Simulation summary

formula & symmetry & theory & V/N [A^3/atom] & experiment \\
\hline
V-Mo-Cr compound V$_2$Mo$_2$Cr & Cmcm, No. 63 & r²SCAN & 14.0 & - \\
bismuth beryllium fluoride (BiBeF$_5$) & C2/c, No. 15 & r²SCAN & 16.0 & - \\
Sr-Mg compound Sr$_4$Mg & I4/m, No. 87 & r²SCAN & 49.1 & - \\
Sr-Pd-In compound Sr$_3$PdIn & C2/m, No. 12 & r²SCAN & 35.9 & - \\
Sc-Zr-Ni compound ScZr$_5$Ni$_6$ & Immm, No. 71 & r²SCAN & 16.2 & - \\
Mn$_3$FeCr$_2$(PO$_4$)$_6$ & P1, No. 1 & r²SCAN+U & 11.7 & - \\
RhSbSe & P213 & r²SCAN & 20.1 & - \\
BaAgBiSe3 & P21/m & r²SCAN+rVV10 & 28.6 & - \\
ordered Hf$_{0.5}$Ti$_{0.5}$Zn & P4/mmm, No. 123 & r²SCAN & 16.4 & - \\
C9H9N5O & P-1 & r²SCAN+rVV10 & 9.1 & volume = 9.43 Å³/atom (100 K, diffraction) \\
Mg-Zn-In compound Mg$_3$ZnIn$_3$ & Cmmm, No. 65 & r²SCAN & 22.2 & - \\
cesium lithium yttrium sulfide (CsLiY$_2$S$_4$) & Cmcm, No. 63 & r²SCAN+rVV10 & 24.5 & - \\